EuOBr (P4/nmm): calculated and measured properties

Lattice constant c. Measurements give 7.973 Å (PbFCl type) and 8.015 Å (diffraction). Calculations give 7.844 Å with rev-vdW-DF2 and 8.022 Å with PBEsol.

Volume. Measurements give 20.57 Å³/atom (diffraction). Calculations give 20.54 Å³/atom with r²SCAN+D3(BJ), 20.45 Å³/atom with r²SCAN+rVV10, 21.61 Å³/atom with r2SCAN, 20.26 Å³/atom with rev-vdW-DF2, 20.2 Å³/atom with PBEsol, 23.77 Å³/atom with PBE and 23.19 Å³/atom with MACE-MPA-0 (machine-learned potential).

Density. Measurements give 6.67 g/cm³. Calculations give 5.77 g/cm³ with PBE, 6.771 g/cm³ with rev-vdW-DF2, 6.71 g/cm³ with r²SCAN+rVV10, 6.745 g/cm³ with PBEsol and 6.35 g/cm³ with r2SCAN.

Lattice constant a. Measurements give 3.908 Å and 3.924 Å (PbFCl type). Calculations give 3.878 Å with PBEsol and 3.937 Å with rev-vdW-DF2.